Benchmark for Sr2CaTeO6 (P21/c)

Band gap. Calculations give 7.20 eV with QSGW with the vertex, 5.36 eV with r2SCANh, 3.50 eV with DFT (PBEsol), 4.38 eV with r2SCAN+rVV10, 6.96 eV with DD-r2SCANH with spin-orbit coupling, 6.43 eV with an optimally tuned hybrid with spin-orbit coupling, 5.39 eV with HSE06 hybrid DFT and 4.33 eV with r2SCAN meta-GGA. Experiment gives 3.75 eV (monoclinic double perovskite, ceramic, UV-vis diffuse reflectance).

Volume. Calculations give 13.8 Å³/atom with r2SCAN+rVV10, 13.92 Å³/atom with HSE06 hybrid DFT, 13.95 Å³/atom with r2SCAN meta-GGA, 13.84 Å³/atom with r2SCANh and 13.82 Å³/atom with DFT (PBEsol). Measurements give 13.91 Å³/atom (diffraction).